## MgCdTe2 (Pna21), carriers: holes
HSE06 with spin-orbit coupling where it matters, averaged at 300 K, over all directions results
mean hole mass in HSE06: 0.85 mₑ

## kyawthuite (BiSbO4) (C2/c)
r2SCAN+rVV10 results
shear modulus: 70 GPa
Young's modulus: 173 GPa

## BeGa2Se4 (I-4), (100) surface, slab: large
the study of adsorption in HSE06+D4 (starting from r2SCAN+rVV10's structures) results
adsorption energy of CO by HSE06+D4: -0.84 eV

## HfSiSe (I4/mmm, no. 139)
r2SCAN+rVV10 results
density: 8.44 g/cm³
energy above competing phases: 53 meV/atom
cohesive energy: 5.81 eV/atom
states at Fermi level: 0.16 per eV per atom
measured: HfSiSe (tetragonal, P4/nmm): density 8.65 g/cm³ (X-ray density)

## Ti₂BiAs (P6₃/mmc, no. 194)
r2SCAN results
volume: 20 Å³ per atom

## BaRh₂Bi₂ (P2₁/m, no. 11)
r2SCAN+rVV10 results
volume: 25 Å³ per atom

## ThFe₂P₂ (Pnma, no. 62)
HSE06 results
calculated band gap: 0.9 eV

## Bi3GaO6 (Cmc21)
r2SCAN results
formation energy: -1.4 eV per atom

## LiMgIn₃₇CrN₄₀ (Pm, no. 6)
r2SCAN results
magnetic moment: 0.0 μB per atom

## CoNb₂O₃ (P4/mmm, no. 123)
PBEsol results
density: 7.11 g/cm³
energy above competing phases: 265 meV/atom
states at Fermi level: 0.49 per eV per atom

## Mg₃BeS₄ (I-42m, no. 121)
a calculation of effective masses (r2SCAN on HSE06's structure, without spin-orbit coupling) results
distance from the electrons' edge to the other spin's: 0.00 eV
electrons' distance to the next band at their edge: 0.35 eV
holes' least distance to the next band, among the states near their edge: 0.00 eV
hole mass in the lightest direction: 1.45 mₑ
hole mass in the heaviest direction: 1.52 mₑ
distance from the holes' edge to the other spin's: 0.00 eV

## Sr₃Nb₂O₇ (I4/mmm, no. 139)
r2SCAN, for its lowest face results
surface energy: 0.85 J/m²

## Tl₆Cd₂Br₃Cl₇ (Pm, no. 6), (10-1) facet
r2SCAN+rVV10 results
surface energy: 0.3 J/m²

## WP₃ (Pnma, no. 62)
r2SCAN results
formation energy: -0.2 eV per atom

## NiSi (Cmcm, no. 63)
r2SCAN results
magnetic moment: 0.0 μB per atom

## Hf₄Se₇S (P3m1, no. 156)
r2SCAN+rVV10 results
volume: 25 Å³ per atom

## NiPt₆Al (P4/mmm, no. 123), (113) facet
r2SCAN results
surface energy: 1.8 J/m²

## CaGe₂O₅ (Pbca, no. 61)
r2SCAN results
volume: 11 Å³ per atom
measured: CaGe2O5 (P1): volume 11.28 Å³/atom (diffraction)

## Cd3Al2Ge3O12 (Ia-3d)
r2SCAN results
formation energy: -2.1 eV per atom

## O1-NiO₂ (P-3m1, no. 164)
r2SCAN+U+rVV10 results
magnetic moment: 0.0 μB per atom

## Ca₃ZnSi₂ (Pnma, no. 62)
r2SCAN results
magnetic moment: 0.0 μB per atom

## SnGeO₂F₄ (C2/m, no. 12)
r2SCAN+rVV10 results
volume: 12 Å³ per atom

## Y₂Pd (Pnma, no. 62), (112) facet
r2SCAN results
surface energy: 1.1 J/m²

## TaNi₁₃Pd₂Al₄ (P4/m, no. 83)
r2SCAN results
bulk modulus: 207 GPa

## GaAsO₄ (Pnma, no. 62)
HSE06 results
formation energy: -1.5 eV per atom
measured: GaAsO4 (P3121): formation enthalpy -240.6 kcal/mol, or -1.739 eV/atom (298 K)

## Ti9S28 (P321)
r2SCAN+rVV10 results
magnetic moment: 0.0 μB per atom

## Zn₂AuAlTe₄ (I-42m, no. 121)
r2SCAN results
volume: 29 Å³ per atom

## ZnFeCr₄O₈ (F222, no. 22)
r2SCAN+U results
density: 5.19 g/cm³
energy above competing phases: 1 meV/atom

## CsTa₉W₄GaBi₄ (Pmma, no. 51)
r2SCAN results
magnetic moment: 0.0 μB per atom

## Mg₄Ag₁₁Be (I4/mmm, no. 139)
r2SCAN results
density: 7.91 g/cm³
energy above competing phases: 63 meV/atom
cohesive energy: 2.70 eV/atom
states at Fermi level: 0.26 per eV per atom

## GaSb₃O₆(PO₄)₂ (R-3m, no. 166)
DD-RSH-CAM with spin-orbit coupling results
calculated band gap: 6.3 eV

## KCuGe (P2₁3, no. 198)
r2SCAN results
density: 4.00 g/cm³
energy above competing phases: 190 meV/atom
cohesive energy: 2.88 eV/atom
states at Fermi level: 0.16 per eV per atom